Simulation summary

Crystal & Symmetry & System & Functional & Remark & Result & experiment \\
\hline
CrO & P42/mmc & - & r²SCAN & not the ground state & mean atomic volume 11.7 Å³/atom & - \\
O$_{11}$Sc$_2$Si$_4$ & P-1 & - & r²SCAN+D3(BJ) & doubtful & directionally averaged hole effective mass (harmonic mean) 5.640 m₀ & - \\
Al2TeSe & P-6m2 & - & GW (G0W0 from r²SCAN) & - & calculated VBM–CBM gap 2.10 eV & - \\
C$_{16}$H$_4$Cl$_4$N$_4$ & P-1 & at 4 GPa & rVV10 & - & mean atomic volume 10.6 Å³/atom & C16H4Cl4N4 (P-1) at ambient pressure: volume = 12.89 Å³/atom (296 K, diffraction) \\
FeIrZn$_6$ & Pmm2 & - & r²SCAN+rVV10 & not the ground state & mean density of states in a window of roughly ±0.2 eV centred on E$_F$ 0.373 states/eV per atom; spin polarisation in the vicinity of the Fermi level -32.91 %; largest on-site spin moment 2.680 μB & - \\
CoPd$_2$Si$_4$Ti & Pm & - & OFR2 & - & mean density of states in a window of roughly ±0.2 eV centred on E$_F$ 0.432 states/eV per atom & - \\
BaS$_4$Ti & C2/c & +2% biaxial strain in the (100) plane & GGA-PBEsol & - & mean atomic volume 27.4 Å³/atom & - \\
HgS$_2$Se$_2$Zn$_3$ & Pmm2 & - & HSE12s & - & electron effective mass m* 0.14 m₀ & - \\
Cu$_3$Ti & Fm-3m & - & TM & - & mean atomic volume 12.4 Å³/atom & - \\
C54 Si$_2$Ti & Fddd & +2.25% shear strain between [100] and [001] & LDA & - & mean density of states in a window of roughly ±0.2 eV centred on E$_F$ 0.377 states/eV per atom & - \\
As$_2$CuZr$_2$ & P6$_3$/mmc & - & PET-OMat-S (machine-learned potential) & without LO-TO splitting & highest optical phonon frequency at Γ 290 cm^-1 & - \\
Be$_4$Hg$_2$Se$_3$Te$_3$ & P3m1 & - & SG4 & - & bulk modulus B$_0$ 57 GPa & - \\
Ga$_2$Mn$_7$O$_6$ & C2/m & - & optPBE-vdW & - & net magnetization 1.66 μB/atom & - \\
Cu$_2$GeV & I4/mmm & +2% uniaxial strain along [110] & LDA & - & mean atomic volume 12.5 Å³/atom & - \\
KLaHf2O6 & P4/mmm & - & GGA-PBEsol & - & electron effective mass m* 0.56 m₀ & - \\
Cl$_6$Cu$_2$Mg & C2/m & - & HSE & - & largest on-site spin moment 0.688 μB & - \\
D022 Al$_3$V & - & - & HSE & - & mean atomic volume 14.4 Å³/atom & - \\
Mn3Se4 & Fd-3m & - & r²SCAN & - & bulk modulus B$_0$ 60 GPa & - \\
Al$_3$CNP$_2$Si & Cm & - & HSE & - & calculated VBM–CBM gap 0.68 eV & - \\
Al$_6$CoNiPt$_2$ & P3m1 & - & r²SCAN+rVV10 & - & heat of formation -0.75 eV per atom & - \\
NiO & I4/mmm & spins parallel & HSEsol & - & net magnetization 1.00 μB/atom & - \\
CoIrNi$_6$ & P4/mmm & - & OFR2 & doubtful: it includes the strain energy of another functional's geometry & heat of formation 0.05 eV per atom & - \\
CSi$_7$ & I-42m & - & LDA & - & calculated lowest direct bandgap 0.260 eV & - \\
Cd$_3$Hg$_2$SeTe$_4$ & R3m & - & HSE & - & mean atomic volume 34.1 Å³/atom & - \\
IrO$_6$Ru$_2$ & P-3m1 & -0.8% biaxial strain in the (0001) plane & MACE-MPA-0 (machine-learned potential) & - & elastic strain energy 1.477 meV/atom; average in-plane stress (tensile positive) -3.042 GPa & - \\
AgZn$_5$ & F-43m & - & PET-OMAD-S (machine-learned potential) & - & arithmetic mean of the Voigt and Reuss shear moduli 37.60 GPa; Hill Young's modulus E$_H$ 99.26 GPa; total energy with respect to the P-62m structure 54.74 meV/atom; Poisson's ratio (Voigt–Reuss–Hill average) 0.320; longitudinal wave speed c$_L$ in a polycrystal 4.135 km s⁻¹; speed of sound (shear waves, polycrystal) 2.127 km s⁻¹ & - \\
Mg2SnSiN4 & I-4 & - & MACE-MPA-0 (machine-learned potential) & - & minimum optical phonon frequency ω$_{min}$ at the Γ point (imaginary modes negative) 201.8 cm^-1 & - \\
Y6ScInN8 & C2/m & +1% biaxial strain in the (001) plane & GGA-PBEsol & - & calculated lowest direct bandgap 0.649 eV & - \\
AuPt$_5$ & P4/mmm & - & MS0 & - & mean density of states in a window of roughly ±0.2 eV centred on E$_F$ 1.362 states/eV per atom & - \\
Ge$_4$HfPt$_6$ & P-6m2 & - & vdW-DF2 & - & calculated VBM–CBM gap 0.00 eV & - \\
wurtzite-stannite CdCu$_2$GeS$_4$ & - & +0.5% biaxial strain in the (010) plane & HSE & - & longest S–neighbour distance in the first coordination sphere 2.568 angstrom; lattice strain perpendicular to the (010) planes -0.458 % & - \\
FrNaRbSb & P-3m1 & - & r²SCAN & - & mean atomic volume 45.3 Å³/atom & - \\